First-principles data

crystal & space group & system & experiment & functional & remark & result \\
\hline
B$_{5}$AlSb$_{6}$ & Cm, No. 8 & - & - & DFT (PBE) & - & atomic volume 21 A^3/atom \\
pyrite-type palladium diselenide & - & under biaxial strain of +1.5% in the (010) plane & - & rev-vdW-DF2 & - & mean density of states in a window of roughly ±0.4 eV centred on E$_{F}$ 0.598 states/eV per atom; strain-induced change in total energy 2.344 meV atom⁻¹; mean biaxial stress (tension positive) 1.381 GPa \\
CoMnOS & Cm, No. 8 & - & - & DFT (PBE) & - & shortest Mn nearest-neighbour distance 1.998 angstrom; longest Mn bond length in the first coordination shell 2.099 angstrom \\
Ba2SnTiO6 & Amm2 & +0.5% biaxial strain in the (001) plane & - & DFT (PBEsol) & - & unit-cell parameter a 8.088 angstrom; length of lattice vector b 5.809 angstrom; unit-cell edge length c 5.788 angstrom; theoretical density 6.560 g/cm3; average distance from each atom to its closest neighbor 2.125 angstrom; shortest Ti nearest-neighbour distance 1.853 angstrom \\
Ga3Al3PAs5 & P3m1 & - & - & PET-OMat-S+D3(BJ) (machine-learned potential) & without LO-TO splitting & ω$_{max}$(Γ) 437 cm⁻¹ \\
NiAu$_{2}$PtSi$_{4}$ & Pm, No. 6 & - & - & MACE-MPA-0 (machine-learned potential) & - & lowest Γ-point phonon frequency excluding acoustic modes (imaginary reported as negative) 34.42 cm⁻¹ \\
CoVSi & Pnma, No. 62 & under biaxial strain of -1.5% in the (001) plane & CoVSi (Pnma): a = 5.941 Å (powder, Guinier X-ray diffraction, on the paper's own axes) & DFT (PBEsol) & - & unit-cell parameter a 5.803 angstrom; length of lattice vector b 3.467 angstrom; unit-cell edge length c 6.831 angstrom; theoretical density 6.667 g/cm3; average distance from each atom to its closest neighbor 2.295 angstrom; shortest Co nearest-neighbour distance 2.213 angstrom \\
Si3GeGa2 & F222 & - & - & DFT (PBE) & - & atomic volume 17 A^3/atom \\
AlGaO$_{3}$ & R32, No. 155 & under biaxial strain of +2% in the (0001) plane & AlGaO3 (alloy, R-3c): band gap 6.45 eV (film, XPS energy-loss onset) & r2SCAN+D4 & - & theoretical band-gap energy 4.4 eV \\
Pb3Sn2S5 & C2/m & - & - & HSE06 hybrid DFT & - & theoretical E$_{g}$^dir 0.292 eV \\
ordered Al$_{3}$Si$_{0.5}$Ge$_{0.5}$ & P-6m2, No. 187 & +3% strain applied along the [1-100] axis & - & DFT (PBE) & - & atomic volume 17 A^3/atom \\
AlScY$_{2}$O$_{6}$ & P-6m2, No. 187 & under biaxial strain of -0.5% in the (0001) plane & - & r2SCAN meta-GGA & - & lowest Γ-point phonon frequency excluding acoustic modes (imaginary reported as negative) 104.6 cm⁻¹ \\
scandium aluminate & C2/m, No. 12 & under biaxial strain of +1.6% in the (001) plane & - & HSE06 hybrid DFT & - & theoretical band-gap energy 6.2 eV \\
MoCdLa$_{2}$O$_{6}$ & R-3, No. 148 & under biaxial strain of -2% in the (0001) plane & - & DFT (PBEsol) & - & atomic volume 13 A^3/atom \\
Pb$_{3}$SiO & Pm-3m, No. 221 & lattice parameters set to Ba$_{3}$SiO values & - & DFT (PBEsol) & doubtful & mean density of states in a window of roughly ±0.2 eV centred on E$_{F}$ 0.321 states/eV per atom \\
strontium titanate & R3m, No. 160 & +2.25% biaxial strain in (11-20), no Poisson relaxation & - & DFT-LDA & doubtful: the cells may differ in a second way, such as a distortion that only some of them made, so their differences needn't come from the stated change & strain-induced change in total energy 13.57 meV atom⁻¹ \\
InSc$_{2}$AlN$_{4}$ & I4/mmm, No. 139 & - & - & DFT (PBE) & - & hole effective mass (harmonic mean over directions) 0.488 mₑ \\
ordered Ga$_{0.5}$Al$_{0.5}$N & P3m1, No. 156 & - & - & DFT (PBE) & - & unit-cell parameter a 3.172 angstrom; unit-cell edge length c 15.42 angstrom; theoretical density 4.624 g/cm3; average distance from each atom to its closest neighbor 1.924 angstrom; shortest Al nearest-neighbour distance 1.908 angstrom; longest Al bond length in the first coordination shell 1.923 angstrom \\
WTa$_{3}$O$_{8}$ & Cmmm, No. 65 & - & - & r2SCAN meta-GGA & - & mean density of states in a window of roughly ±0.4 eV centred on E$_{F}$ 0.395 states/eV per atom \\
V$_{3}$TiO$_{8}$ & C2/m, No. 12 & - & - & HSE03 & - & total magnetic moment per atom 0.2 μB per atom \\
Ti3Hf2C2N3 & Imm2 & - & - & DFT (PBE) & - & mean density of states in a window of roughly ±0.2 eV centred on E$_{F}$ 0.349 states/eV per atom \\
CoMnPr & Ima2, No. 46 & under biaxial strain of -1.2% in the (001) plane & - & DFT (PBE) & - & longest Mn bond length in the first coordination shell 2.576 angstrom; strain perpendicular to the (001) plane 1.452 % \\
MnVN2 & R-3m & -3% uniaxial strain along [11-20] & - & DFT (PBE) & - & atomic volume 9 A^3/atom \\
Ta2Nb2WGe5 & R-3m & - & - & DFT (PBEsol) & - & mean density of states in a window of roughly ±0.2 eV centred on E$_{F}$ 0.722 states/eV per atom \\
Au$_{2}$Rb$_{2}$I$_{5}$Cl & Cm, No. 8 & under biaxial strain of -2% in the (100) plane & - & r2SCAN meta-GGA & doubtful: the result may have an error that comes from the set-up or the analysis & electron band mass 0.18 mₑ \\
α-gallium oxide & - & under biaxial strain of +2.4% in the (0001) plane & - & r2SCAN meta-GGA & - & strain perpendicular to the (0001) plane -1.697 % \\
PtCs$_{2}$C$_{2}$ & P-3m1, No. 164 & - & volume 28.71 Å³/atom (diffraction) & CHGNet 0.3.0+D3(BJ) (machine-learned potential) & - & atomic volume 28 A^3/atom \\
NiCaCl$_{5}$ & C2/c, No. 15 & - & - & DFT (PBE) & - & atomic volume 22 A^3/atom \\
Cu2CdSnO4 & P-3m1 & at 2 GPa & - & PBE+D3(BJ) & - & volume change -3.453 % \\
CdPbSSe & Pmm2, No. 25 & - & - & GLLB-SC & - & electron band mass 0.36 mₑ \\
HfSnSe4 & - & sheet, -1% biaxial strain in its plane & - & DFT (PBE) & - & E$_{vac}$ − E$_{F}$ 5.7 eV \\
CuZn2O3 & P63mc & - & - & DFT (PBE) & doubtful & mean density of states in a window of roughly ±0.4 eV centred on E$_{F}$ 0.508 states/eV per atom \\